Calculated properties

compound & symmetry & system & measured & method & remark & result \\
\hline
AgPd(IO3)3 & P-1 & - & - & r2SCAN0 & - & theoretical VBM–CBM gap 4.54 eV \\
rhombohedral antimony(III) telluride & - & - & highest zone-centre phonon = 165 cm⁻¹ (rhombohedral, Raman spectroscopy) & r2SCAN+rVV10 & without LO-TO splitting & top zone-centre optical mode 172 cm⁻¹ \\
nickel chromite & Fd$\bar{3}$m & - & a = 8.318 Å (cubic, X-ray diffraction) & hybrid DFT (HSE06) & - & cell parameter a 8.312 angstrom \\
cotunnite-type lead(II) bromide & Pnma & - & a = 8.068, b = 4.767, c = 9.466 Å (diffraction, on the paper's own axes) & optB88-vdW & - & cell parameter a 8.058 angstrom; unit-cell edge length b 4.766 angstrom; c 9.693 angstrom \\
skutterudite CeFe4P12 & - & - & - & BLYP & - & Ce spin magnetic moment m$_s$ 0.00 μ_B \\
rock salt lead(II) sulfide & - & - & shear modulus = 31.9 GPa (295 K, Voigt-Reuss-Hill average of measured elastic constants), Young's modulus = 83.3 GPa (galena, isotropic mean value for mineral), Poisson's ratio = 0.27 (cubic, polycrystal, 293 K), C11 = 124 GPa (300 K), C12 = 29.8 GPa (cubic) & revPBE+D3 & - & aggregate shear modulus 32.1 GPa; Young's modulus of a randomly oriented polycrystal 81.1 GPa; ν$_{iso}$ 0.263; C$_{11}$ 149 GPa; C$_{12}$ 11.0 GPa; C$_{13}$ 11.0 GPa \\
FeGe(OH)$_6$ & P1 & - & - & r2SCAN+U & - & theoretical direct gap E$_g$^dir 2.81 eV \\
forsterite (magnesium orthosilicate) & Pnma & - & formation enthalpy = -2174 kJ/mol (298 K) & DFT (r2SCAN) & - & E$_{form}$ -3.09 eV/atom \\
hexagonal sodium antimonide & P6$_3$/mmc & - & volume = 29.48 Å³/atom (diffraction) & r2SCAN+rVV10 & - & mean atomic volume 28.8 Å^3/atom \\
spinel tricobalt tetrasulfide & - & - & a = 9.401 Å (linnaeite, spinel type, 298 K, X-ray diffraction) & vdW-DF2 & - & cell parameter a 9.734 angstrom \\
YAG (Y3Al5O12) & Ia-3d & - & static permittivity = 10.6 (garnet, single crystal, microwave frequency) & B3LYP & - & static dielectric constant κ 11.6 \\
spinel iron orthogermanate & - & - & - & vdW-DF2 & - & E$_{form}$ -1.46 eV/atom \\
Ca$_2$ZnSi$_2$O$_7$ & P$\bar{4}$2$_1$m & - & a = 7.87, c = 5.01 Å (melilite, 298 K, X-ray diffraction) & B3LYP & - & cell parameter a 7.890 angstrom; c 5.050 angstrom \\
Na$_2$CdGe$_2$S$_6$ & Cc & with r2SCAN cell and atomic positions & - & G0W0@PBE & - & theoretical VBM–CBM gap 3.77 eV \\
jadarite NaLiHSiB$_3$O$_8$ & - & - & - & r2SCAN+D3 & - & theoretical direct gap E$_g$^dir 6.11 eV \\
molybdenum pentafluoride & C2/m & - & - & r2SCAN+rVV10 & - & cohesive energy (E$_c$) 4.44 eV/atom \\
hcp cadmium metal & - & - & C33 = 51.4 GPa (hcp, single crystal), C44 = 20.4 GPa (single crystal, 298 K), C66 = 37.74 GPa (single crystal, 300 K) & B3LYP & - & C$_{33}$ 30.4 GPa; C$_{44}$ 11.4 GPa; C$_{66}$ 16.0 GPa \\
alpha-aluminium oxyhydroxide & - & - & shear modulus = 117.2 GPa (by Brillouin spectroscopy, on a single crystal) & vdW-DF3-opt2 & - & aggregate shear modulus 118 GPa; Young's modulus of a randomly oriented polycrystal 283 GPa; ν$_{iso}$ 0.197; C$_{11}$ 336 GPa; C$_{12}$ 89.9 GPa; C$_{13}$ 79.1 GPa \\
hexagonal Sc$_3$In & - & - & Debye temperature = 343 K (from elastic constants, sound velocity) & optB88-vdW & - & speed of sound for longitudinal waves 5.10 km/s; shear wave velocity 2.94 km/s; θ$_D$ 343 K \\
rock salt rubidium fluoride & - & - & bulk modulus = 27.7 GPa & r2SCAN+D3 & - & compression modulus 32 GPa \\
C15 NbCr$_2$ & - & - & - & DFT (r2SCAN) & - & C$_{33}$ 312 GPa; C$_{44}$ 74.4 GPa; C$_{66}$ 74.4 GPa \\
MAX-phase Ti$_2$GeC & - & - & - & DFT-PBE & - & C$_{33}$ 288 GPa; C$_{44}$ 116 GPa; C$_{66}$ 105 GPa \\
tetragonal CeCu2Si2 & #139 & - & - & AM05 & - & C$_{33}$ 210 GPa; C$_{44}$ 99.2 GPa; C$_{66}$ 75.8 GPa \\
tetragonal scheelite BVO & - & - & - & r2SCAN0 & - & theoretical direct gap E$_g$^dir 4.43 eV \\